{"formula": "Sr2Sb2O2S3", "sg": "C2/m", "case": "+1.2% biaxial strain parallel to (001)", "xc": "hybrid DFT (HSE06)", "calculated minimum direct band gap [eV]": 1.698, "lab value": "unstrained Sr2Sb2O2S3 (P21/c): band gap 2.44 eV (powder, diffuse reflectance)"}
{"formula": "BeZn4S5", "sg": "I-4m2", "xc": "r2SCAN+D3(BJ)", "relative permittivity εr (electronic contribution, averaged over directions)": 5.339, "isotropically averaged refractive index n(λ → ∞)": 2.311, "birefringence (ne − no)": 0.014}
{"formula": "ordered Hf0.25Ti0.25Zr0.5S1.5Se0.5", "sg": "Cm", "xc": "DFT (LDA)", "remark": "doubtful", "me* [m_e]": 0.54}
{"formula": "ScNbC2", "sg": "R-3m", "case": "at the lattice parameters of TiNbC2", "xc": "DFT (r2SCAN)", "electronic density of states near the Fermi level (within about 0.2 eV) [states/eV per atom]": 0.132, "ħω_p (directional average) [eV]": 3.445, "basal-plane Drude plasma energy ħω_p [eV]": 3.427, "c-axis Drude plasma frequency [eV]": 3.481, "orientationally averaged ρλ figure of merit [10⁻¹⁶ Ω m²]": 27.26, "resistivity–mean free path product in the basal plane [10⁻¹⁶ Ω m²]": 28.15}
{"formula": "MgGa2Se2Te2", "sg": "C2", "xc": "DFT (r2SCAN)", "total (electronic + ionic) dielectric constant": 9.6}
{"formula": "Rb4Li2BiSb", "sg": "Amm2", "case": "under uniaxial strain of +3% in the [001] direction", "xc": "DFT (r2SCAN)", "elastic strain energy [meV/atom]": 1.856, "uniaxial stress (tension positive) [GPa]": 0.489}
{"formula": "K2SrSnTe4", "sg": "I-42m", "xc": "DFT (PBEsol)", "remark": "doubtful", "total (electronic + ionic) dielectric constant": 11.8}
{"formula": "ZrMoSe4", "sg": "P-6m2", "xc": "DFT (LDA)", "minimum optical phonon frequency ω_min at the Γ point (imaginary modes negative) [cm⁻¹]": 19.95}
{"formula": "HfNiCuSi2", "sg": "I-4m2", "xc": "AM05", "atomic volume [A^3/atom]": 13.4}
{"formula": "Ti3ZnAl2", "sg": "P4/mmm", "xc": "hybrid DFT (HSE06)", "minimum optical phonon frequency ω_min at the Γ point (imaginary modes negative) [cm⁻¹]": 113.1}
{"formula": "In3Ga2Al2N7", "sg": "I-4m2", "xc": "PET-OMAD-S (machine-learned potential)", "minimum optical phonon frequency ω_min at the Γ point (imaginary modes negative) [cm⁻¹]": 68.92}
{"formula": "Hf4GaSnN2", "sg": "P-6m2", "xc": "WC", "electronic density of states near the Fermi level (within about 0.2 eV) [states/eV per atom]": 0.398}
{"formula": "Cd6SSe2Te3", "sg": "Pm", "xc": "r2SCAN+rVV10", "enthalpy of formation [eV atom⁻¹]": -0.62}
{"formula": "Hf3P4", "sg": "R-3m", "case": "at the lattice parameters of Th3P4", "xc": "DFT (PBEsol)", "electronic density of states near the Fermi level (within about 0.2 eV) [states/eV per atom]": 0.613}
{"formula": "PtRh2Cu", "sg": "Cmmm", "xc": "PET-MAD-S 1.6 (machine-learned potential)", "minimum optical phonon frequency ω_min at the Γ point (imaginary modes negative) [cm⁻¹]": 71.57}
{"formula": "HfPtNiZn", "sg": "F-43m", "xc": "hybrid DFT (HSE06)", "minimum optical phonon frequency ω_min at the Γ point (imaginary modes negative) [cm⁻¹]": 101.3}
{"formula": "BaSe2S", "sg": "P-421m", "xc": "hybrid DFT (HSE06)", "atomic volume [A^3/atom]": 28.1}
{"formula": "V2Au", "sg": "C2/m", "case": "under uniaxial strain of -2.4% in the [001] direction", "xc": "DFT (LDA)", "electronic density of states near the Fermi level (within about 0.2 eV) [states/eV per atom]": 1.023}
{"formula": "Sc2CuIn", "sg": "P4/mmm", "case": "under an applied pressure of 1 GPa", "xc": "DFT (r2SCAN)", "atomic volume [A^3/atom]": 19.4}
{"formula": "BeCd2Te3", "sg": "P3m1", "xc": "mBEEF", "calculated energy gap [eV]": 1.53}
{"formula": "AlBNP", "sg": "P3m1", "xc": "DFT (PBEsol)", "calculated energy gap [eV]": 1.13}
{"formula": "gamma-TeO2", "xc": "DFT (r2SCAN)", "remark": "doubtful: two programs disagree under PBEsol", "a [Å]": 4.433, "lab value": "a = 4.343 Å (single crystal, 296 K, single-crystal X-ray diffraction, on the paper's own axes)"}
{"formula": "ordered In1.5Ga0.5O3", "sg": "Cmc21", "case": "under an applied pressure of 12 GPa", "xc": "hybrid DFT (HSE06)", "calculated energy gap [eV]": 2.59}
{"formula": "BiTeS2", "sg": "C2", "xc": "HSE06+D3(BJ)", "atomic volume [A^3/atom]": 28.3}
{"formula": "LiHfIrSn", "sg": "F-43m", "xc": "PET-OMat-S (machine-learned potential)", "enthalpy of formation [eV atom⁻¹]": -0.75}
{"formula": "Sn3SeS5", "sg": "P3m1", "xc": "RS-DDH+SOC", "calculated energy gap [eV]": 1.52}
{"formula": "SnSe2", "sg": "I-42d", "xc": "AM05", "atomic volume [A^3/atom]": 33.4, "lab value": "SnSe2 (P-3m1): volume 25.74 Å³/atom (diffraction)"}
{"formula": "CaH2", "sg": "Fm-3m", "xc": "PET-OMAD-S (machine-learned potential)", "Debye temperature derived from elastic moduli [K]": 598.4}
{"formula": "Ta2Pb2CGe3", "sg": "Pmm2", "xc": "DFT (PBEsol)", "enthalpy of formation [eV atom⁻¹]": 0.63}
{"formula": "Au3Ag", "sg": "P-6m2", "xc": "hybrid DFT (HSE06)", "enthalpy of formation [eV atom⁻¹]": -0.01}
{"formula": "In2GeSb2Te7", "sg": "P-3m1", "xc": "DFT (r2SCAN)", "calculated energy gap [eV]": 0.00}
{"formula": "Mg6SeTe5", "sg": "R3", "xc": "DFT (r2SCAN)", "atomic volume [A^3/atom]": 32.4}